DFT results

Formula, Space group, System, expt., Functional, Result
LuAgMo2O8, P-3m1, at 5 GPa, "LuAgMo2O8 (scheelite-type, I41/a) at ambient pressure: band gap = 3.08 eV", HSE06, calculated smallest valence-to-conduction band gap at the same k-point 4.760 eV
Au2CdSiSe4, Pmn21, -, -, evGW0@PBEsol, calculated smallest valence-to-conduction band gap at the same k-point 1.853 eV; median optical transition energy E_med 5.092 eV
Ag2SiS3, P21/c, uniaxial strain ε = +3% along [010], -, HSE06, calculated smallest valence-to-conduction band gap at the same k-point 2.691 eV
sodium hydrosulfide, P21/m, lattice fixed to that of NaHSe, -, PBEsol, calculated smallest valence-to-conduction band gap at the same k-point 2.765 eV
fluorite-type silica, -, -, "SiO2 (P42/mnm): optical gap = 8.75 eV (single crystal, 290 K, optical absorption threshold)", PBE0, calculated smallest valence-to-conduction band gap at the same k-point 4.400 eV
ScGaWO6, P-31c, -, -, DD-RSH-CAM, calculated smallest valence-to-conduction band gap at the same k-point 5.020 eV
SeF6, Im-3m, at 6 GPa, -, evGW0@r²SCAN, calculated smallest valence-to-conduction band gap at the same k-point 10.63 eV
Cs2ZnSi, Cmcm, -3% biaxial strain in the (001) plane, -, LDA, calculated smallest valence-to-conduction band gap at the same k-point 0.650 eV